Computed values

rhombohedral KNbO3 [R3m] by DFT (PBE) -> volume per atom 13.4 A^3/atom; vs experimental value: KNbO3 (P4mm): volume = 12.98 Å³/atom (diffraction)
gamma-CuBr [F-43m], at 1 GPa by PBE+D3 -> theoretical min. direct gap 1.018 eV; vs experimental value: CuBr (cubic, F-43m) at ambient pressure: band gap = 2.94 eV (293 K)
cubic cadmium(II) telluride, -3% uniaxial strain along [001] by r2SCAN meta-GGA -> direction-averaged hole mass mh (harmonic mean) 0.202 m0, strain-induced change in total energy 2.273 meV/atom, axial stress under uniaxial loading (tensile positive) -0.652 GPa; vs experimental value: unstrained CdTe (zincblende, F-43m): hole mass = 0.66 m_e
diamond (carbon), +1.6% uniaxial strain along [001] by PET-OMat-S (machine-learned potential) -> volume per atom 5.8 A^3/atom; vs experimental value: unstrained C (Fd-3m): volume = 5.67 Å³/atom (323 K, diffraction)
ScInGaN3 [P3m1] by DFT (PBEsol) -> electron effective mass m* 0.37 m0
caesium chloride (CsCl) [R-3m, No. 166] by PET-OMAD-S (machine-learned potential) -> polycrystalline longitudinal sound velocity 2.774 km s⁻¹, transverse acoustic velocity vT in polycrystalline form 1.589 km s⁻¹, Debye temperature from elastic constants 163.0 K; vs experimental value: CsCl (CsCl structure, Pm-3m): transverse speed of sound = 1.585 km/s (polycrystal, derived from elastic constants and density, VRH average), Debye temperature = 168 K (0 K, from elastic constants, low-temperature limit); CsCl (CsCl type, Pm-3m): longitudinal speed of sound = 2.809 km/s (298 K, Hill average from single-crystal constants, ultrasonic pulse)
Ru2GeTi [P4/mmm] by r2SCAN meta-GGA (remark: doubtful) -> mean density of states in a window of roughly ±0.2 eV centred on EF 0.244 states/eV per atom
InAlO3 [R3m], +2.4% biaxial strain in the (0001) plane, other dimensions held by DFT (PBE) -> strain-induced change in total energy 14.90 meV/atom, average in-plane stress (tensile positive) 9.072 GPa
ordered In0.75Al0.25Sb [P-43m, No. 215] by PET-OMAD-S (machine-learned potential) -> bulk modulus B 42 GPa
zinc metasilicate (ZnSiO3) [R-3c, No. 167] by DFT (PBEsol) -> Debye temperature from elastic constants 466.4 K
face-centered cubic metallic silver, +0.75% biaxial strain in the (001) plane by r2SCAN meta-GGA -> bulk resistivity × MFP, c direction 8.508 10⁻¹⁶ Ω m²
AlBNAs [R3m, No. 160], +0.8% biaxial strain in the (10-10) plane by r2SCAN meta-GGA -> relative change in the (10-10) interplanar spacing -0.279 %
Pb2NH [R-3m, No. 166] by DFT-LDA -> mean density of states in a window of roughly ±0.2 eV centred on EF 0.239 states/eV per atom, average Fermi velocity 8.549 10⁵ m/s
half-Heusler HfNiSn [F-43m] by DFT (PBEsol) -> lowest zone-center optical phonon frequency (negative if imaginary) 173.1 cm^-1, directionally averaged lattice thermal conductivity κL at 300 K 18.56 W/m-K, average lattice thermal conductivity of the isotopically pure crystal at 300 K 19.30 W/m-K; vs experimental value: thermal conductivity = 7 W/(m K) (half-Heusler, MgAgAs type, 298 K)
SrRh2P2 [I4/mmm, No. 139] by DFT (PBE) -> volume per atom 18.8 A^3/atom
CuAu-ordered GaP0.5As0.5, +2.25% biaxial strain in the (001) plane, other dimensions held by GW (G₀W₀@PBE) -> theoretical band gap 1.42 eV; vs experimental value: unstrained GaP0.5As0.5 (alloy, F-43m): band gap = 2.0 eV (300 K)
vacancy-ordered double perovskite cesium hexachlorostannate(IV) [Fm-3m, No. 225], -0.5% biaxial strain in the (001) plane by HSE06@PBE -> theoretical band gap 4.00 eV; vs experimental value: unstrained Cs2SnCl6 (Fm-3m): optical gap = 4.53 eV (powder, diffuse reflectance)
TiHfC2 [P4/mmm] by DFT (PBEsol) -> volume per atom 11.2 A^3/atom
AlB2P3 [I-4m2] by PET-MAD-S 1.6 (machine-learned potential) -> elastic tensor component C44 112.3 GPa, ν_VRH 0.198, empirical Vickers hardness estimate 14.44 GPa, polycrystalline longitudinal sound velocity 9.614 km s⁻¹, transverse acoustic velocity vT in polycrystalline form 5.898 km s⁻¹, Debye temperature from elastic constants 799.5 K
rutile-type iridium(IV) oxide, +2.4% biaxial strain in the (001) plane by DFT (PBEsol) -> e-ph resistivity at 300 K (I ∥ ab) 8.137 uOhm cm, phonon-limited electrical resistivity ρc at 300 K 14.27 uOhm cm, electron-phonon coupling parameter 0.168, electron mean free path at 300 K 13.92 nm; vs experimental value: unstrained IrO2 (rutile, P42/mnm): resistivity = 28 μΩ cm (single crystal, in the basal plane, 300 K, resistivity), resistivity = 49 μΩ cm (single crystal, along c, 300 K, resistivity)
SrGaSiH [P3m1, No. 156] by PET-MAD-S 1.6 (machine-learned potential) -> volume per atom 18.7 A^3/atom; vs experimental value: volume = 19.00 Å³/atom (diffraction)
ordered Cd0.5Zn0.5S0.5Se0.5 [R3m, No. 160] by Stillinger-Weber (force field) -> volume per atom 23.6 A^3/atom
2H-stannic sulfide, -0.8% biaxial strain in the (0001) plane by HSE06@PBE -> theoretical band gap 2.12 eV; vs experimental value: unstrained SnS2 (2H, P-3m1): band gap = 2.2 eV (indirect)
BAlN2 [P-4m2, No. 115] by DFT-LDA -> electron effective mass m* 0.42 m0